{"formula": "Pt2SrO6", "sg": "P-31m, #162", "xc": "GGA-PBEsol", "remark": "without LO-TO splitting", "highest optical phonon frequency at Γ [cm-1]": 641}
{"formula": "NbTaC2", "sg": "P2/m, #10", "case": "atomic ordering with P4/mmm symmetry", "xc": "SCAN", "electronic density of states near the Fermi level (within about 0.4 eV) [states/eV per atom]": 0.329}
{"formula": "Hg4PbSeTe4", "sg": "Imm2, #44", "xc": "HSE", "ΔH_f [eV per atom]": -0.28}
{"formula": "TiGdO3", "sg": "P63/mmc, #194", "xc": "MACE-MPA-0 (machine-learned potential)", "frequency of the lowest Γ-point optical mode (negative values denote imaginary frequencies) [cm-1]": 65.77}
{"formula": "CrV6Ge", "sg": "Pm-3, #200", "xc": "GGA-PBEsol", "ΔH_f [eV per atom]": -0.21}
{"formula": "Nb2PtS6", "sg": "P1, #1", "xc": "rev-vdW-DF2", "electronic density of states near the Fermi level (within about 0.4 eV) [states/eV per atom]": 0.395, "energy relative to the ordered C2/m structure [meV per atom]": -4.310}
{"formula": "Be3Cd3S2Se4", "sg": "P3m1, #156", "xc": "SevenNet-0 (machine-learned potential)", "volume [Å3/atom]": 22.1}
{"formula": "Al2B6N5P3", "sg": "P3m1", "case": "-2% uniaxial strain along [1-100]", "xc": "GGA-PBEsol", "volume [Å3/atom]": 9.1}
{"formula": "HfTiPt2S8", "sg": "P2/m", "xc": "rev-vdW-DF2", "lattice constant a [angstrom]": 8.003, "lattice constant b [angstrom]": 3.550, "c [angstrom]": 8.307, "density [g/cm^3]": 6.144, "nearest-neighbor distance averaged over all atoms [angstrom]": 2.433, "conventional-cell β [deg]": 91.55}
{"formula": "GaIn4AsSb4", "sg": "R3m", "xc": "r²SCAN", "volume [Å3/atom]": 32.8}
{"formula": "Ge2Te", "sg": "Cmcm, #63", "case": "fixed Si2Te cell", "xc": "mBEEF", "theoretical band gap E_g [eV]": 0.00}
{"formula": "Ba3SrRh2O9", "sg": "P-3m1", "case": "at 6 GPa", "xc": "GGA-PBEsol", "theoretical band gap E_g [eV]": 0.00}
{"formula": "CuPt4Cr3", "sg": "P4/mmm, #123", "xc": "GGA-PBEsol", "remark": "not the ground state", "frequency of the lowest Γ-point optical mode (negative values denote imaginary frequencies) [cm-1]": 57.52}
{"formula": "GaB3N2Sb2", "sg": "Pm, #6", "xc": "r2SCAN+rVV10", "volume [Å3/atom]": 14.5}
{"formula": "AlIn2PAs2", "sg": "P3m1, #156", "case": "under an applied pressure of 3 GPa", "xc": "HSE", "volume change [%]": -4.039}
{"formula": "HgCu2GeSe3Te", "sg": "Cm, #8", "xc": "GGA-PBEsol", "electronic density of states near the Fermi level (within about 0.4 eV) [states/eV per atom]": 0.152}
{"formula": "Ta", "sg": "Im-3m", "xc": "GGA-PBEsol", "volume [Å3/atom]": 17.7, "experiment": "volume 18.01 Å³/atom (diffraction)"}
{"formula": "Al2V3HfC2", "sg": "P3m1, #156", "xc": "r²SCAN", "ΔH_f [eV per atom]": -0.60}
{"formula": "Tl2IrSbO8", "sg": "Cmmm, #65", "xc": "SCAN+rVV10", "electronic density of states near the Fermi level (within about 0.4 eV) [states/eV per atom]": 0.154, "spin polarization near E_F [%]": 32.49, "largest single-site spin moment (m_max) [Bohr magnetons]": 0.997}
{"formula": "Cu2CdSnTe4", "sg": "I-42m", "xc": "AM05", "ΔH_f [eV per atom]": -0.08}
{"formula": "CO2", "sg": "P42/mnm, #136", "xc": "DSH", "theoretical band gap E_g [eV]": 12.00}
{"formula": "SnS2", "sg": "P-6m2, #187", "case": "fixed MoS2 cell", "xc": "rev-vdW-DF2", "theoretical band gap E_g [eV]": 0.00, "experiment": "SnS2 (P-3m1): band gap 2.21 eV (single crystal, grown by chemical vapor transport)"}
{"formula": "CdYCsSe3", "sg": "Cmcm, #63", "xc": "r²SCAN", "ΔH_f [eV per atom]": -1.62}
{"formula": "NiFe13", "sg": "Amm2, #38", "case": "+1.5% equibiaxial strain in (100)", "xc": "GGA-PBEsol", "remark": "doubtful", "d_max from Fe to its first coordination shell [angstrom]": 2.549, "strain perpendicular to the (100) plane [%]": -0.596}
{"formula": "Cu2Pt3Fe2", "sg": "C2/m, #12", "xc": "HSE", "magnetization M [Bohr magnetons per atom]": 1.08}
{"formula": "AlInCu2O4", "sg": "P2/m, #10", "xc": "GGA-PBEsol", "shortest O–X distance (X in the first shell) [angstrom]": 1.830, "d_max from O to its first coordination shell [angstrom]": 2.187}
{"formula": "In4CuAg2", "sg": "C2/m, #12", "case": "under an applied pressure of 3 GPa", "xc": "r2SCAN-L", "electronic density of states near the Fermi level (within about 0.2 eV) [states/eV per atom]": 0.361}
{"formula": "Mn2RuBi3O9", "sg": "C2/m, #12", "xc": "PET-OMat-S (machine-learned potential)", "remark": "without LO-TO splitting", "highest optical phonon frequency at Γ [cm-1]": 634}
{"formula": "ScInO3", "sg": "R3m, #160", "xc": "LAK", "theoretical band gap E_g [eV]": 2.87}
{"formula": "δ-Ni3Ta", "xc": "HSE", "electronic density of states near the Fermi level (within about 0.2 eV) [states/eV per atom]": 0.344}
{"formula": "Al3NiLa3Ge2", "sg": "P-62m, #189", "xc": "LDA", "ΔH_f [eV per atom]": -0.68}
{"formula": "In3MgCa3Sr", "sg": "R-3m, #166", "case": "ordered, space group R-3m, 50% unlike pairs", "xc": "HSE03", "remark": "doubtful: it includes the strain energy of another functional's geometry", "energy relative to the R3m ordering with 50% unlike pairs [meV per atom]": 5.095}